Computed values

With DFT-r2SCAN, we obtain for γ′-Ni3Al an incompressibility of 203 GPa. In experiments on it, the bulk modulus is 171 GPa. With DFT-r2SCAN, we obtain for BiCu8Ga7O16 (P1) an incompressibility of 74 GPa.